[rev-vdW-DF2] TaSn2Se6 (P-3m1): calculated band gap = 0.00 eV
[DFT (PBE)] vacancy-ordered double perovskite Cs2ZrI6: calculated smallest direct gap = 1.799 eV
[DFT (PBEsol)] Rb2SnBr4Cl2 (I4/mmm): formation energy = -1.42 eV/atom
[DFT (r2SCAN)] VWO5 (Pmn21), +2.4% biaxial strain in the (001) plane: longest distance from W to its first shell of neighbours = 2.259 Å, strain normal to the (001) plane = -1.579 %
[HSE06@PBE] Ge2BiSb3Te8 (Pm), (001) in-plane biaxial strain of -2.4% (remark: doubtful: the step to a band edge, which was taken from another method's bands, may not hold here): calculated smallest direct gap = 0.283 eV
[r2SCAN+rVV10] PbBrI (P3m1): volume = 38.5 Å³/atom
[HSE03] Ga2AlP2As (Imm2): calculated band gap = 1.99 eV
[DFT (PBEsol)] CsAg3O2 (P-3m1): volume = 24.8 Å³/atom
[rigid-ion Morse (force field)] anatase-type ZrO2, (001) in-plane biaxial strain of +2%: energy relative to the unstrained cell = 16.52 meV/atom, mean in-plane stress, positive in tension = 9.072 GPa
[DFT (PBE)] Pb2SnTiO6 (R3m), +1% biaxial strain in the (0001) plane: calculated band gap = 2.48 eV
[DFT (r2SCAN)] rock-salt ZrN (Fm-3m): density of states within about 0.2 eV of the Fermi level = 0.327 states/eV per atom, mean Fermi velocity = 10.41 10⁵ m/s, Drude plasma energy (mean over directions) = 8.873 eV, resistivity times mean free path, ρλ (mean over directions) = 6.692 10⁻¹⁶ Ω m²; vs observed: ZrN (Fm-3m): plasma energy = 7.66 eV (film, 295 K, Drude-Lorentz fit to published optical spectra)
[DFT (PBEsol)] MoSi2-type Hf2Cu (I4/mmm): resistivity times mean free path, ρλ (in the basal plane) = 14.95 10⁻¹⁶ Ω m², resistivity times mean free path, ρλ (along c) = 23.03 10⁻¹⁶ Ω m²
[DFT (r2SCAN)] Si2C3 (I-4m2): lattice constant a = 2.973 Å, lattice constant c = 21.31 Å, density = 3.252 g/cm³, mean distance to the nearest neighbour = 1.817 Å, shortest distance from Si to its first shell of neighbours = 1.853 Å, longest distance from Si to its first shell of neighbours = 1.858 Å
[DFT (PBEsol)] KCrAs2S7 (C2), +2.4% biaxial strain in (001), no Poisson relaxation: mean distance to the nearest neighbour = 2.315 Å, shortest distance from S to its first shell of neighbours = 2.174 Å, longest distance from S to its first shell of neighbours = 2.404 Å
[DFT (PBE)] Ge3Si (P3m1), uniaxial ε_[0001] = -1.5%, ε_⊥ = 0 (remark: without LO-TO splitting): highest zone-center phonon frequency = 392 cm-1
[DFT (PBE)] Pb2SSe, isolated sheet, uniaxial strain ε_yy = -1%, y in-plane and ⊥ shortest lattice vector: lowest optical phonon at the zone centre (negative if imaginary) = 20.19 cm⁻¹
[DFT (PBE)] Nb4W3Mo (Pm), (001) in-plane biaxial strain of -3%: density of states within about 0.2 eV of the Fermi level = 0.585 states/eV per atom, energy relative to the unstrained cell = 29.77 meV/atom, mean in-plane stress, positive in tension = -9.656 GPa
[MACE-MPA-0 (machine-learned potential)] La3Sc (Imm2): volume = 33.8 Å³/atom
[vdW-DF-C09] TiNbN2 (P-6m2): formation energy = -1.82 eV/atom
[PW91] ZnO (P42/mnm), -0.5% biaxial strain in the (001) plane: calculated smallest direct gap = 1.004 eV; vs observed: unstrained ZnO (P63mc): band gap = 3.2 eV (bulk)
[rigid-ion Morse (force field)] MgCo2O3 (P3m1): bulk modulus = 117 GPa
[DFT (PBEsol)] A15 V3Sb (Pm-3n): volume = 14.5 Å³/atom; vs observed: volume = 14.71 Å³/atom (diffraction)
[DFT (PBEsol)] PbGeCSi (Pm), (001) in-plane biaxial strain of +0.5% (remark: doubtful): density of states within about 0.2 eV of the Fermi level = 0.212 states/eV per atom
[DFT (PBEsol)] AuCu2 (I4/mmm), -0.5% uniaxial strain along [110]: volume = 13.3 Å³/atom
[PBE0+D3(BJ)] Sr2SnTiO6 (I4/m): calculated smallest direct gap = 5.479 eV
[PBE+D3(BJ)] Se (Pm-3m): density of states within about 0.2 eV of the Fermi level = 0.479 states/eV per atom, mean Fermi velocity = 16.35 10⁵ m/s, energy relative to the P3121 structure = 104.9 meV/atom
[DFT (PBEsol)] MnVAsP (P3m1): density = 6.549 g/cm³, mean distance to the nearest neighbour = 2.344 Å, lattice constant a = 3.191 Å, lattice constant c = 6.090 Å, mean distance from the P site to its 6 nearest neighbours = 2.336 Å
[PET-OMAD-S (machine-learned potential)] Ga2InP2Sb (P3m1) (remark: without LO-TO splitting): highest zone-center phonon frequency = 346 cm-1
[PET-OMat-S (machine-learned potential)] TiWCo2 (P4/mmm): lowest optical phonon at the zone centre (negative if imaginary) = 132.2 cm⁻¹
[GW (G0W0@PBE)] periclase (MgO), (111) in-plane biaxial strain of +2.4%: calculated smallest direct gap = 6.260 eV; vs observed: unstrained MgO (Fm-3m): band gap = 7.6 eV
[PET-OMat-S (machine-learned potential)] YNb (Pm-3m): volume = 24.0 Å³/atom
[rev-vdW-DF2] 2H-PbI2, (0001) in-plane biaxial strain of -3%: lattice constant a = 4.434 Å, lattice constant c = 7.230 Å, density = 6.218 g/cm³, mean distance to the nearest neighbour = 3.232 Å, shortest distance from I to its first shell of neighbours = 3.232 Å, longest distance from I to its first shell of neighbours = 3.232 Å; vs observed: unstrained PbI2 (hexagonal (brucite type), P-3m1): density = 6.16 g/cm³; unstrained PbI2 (trigonal, P-3m1): a = 4.56 Å (quoted experimental value)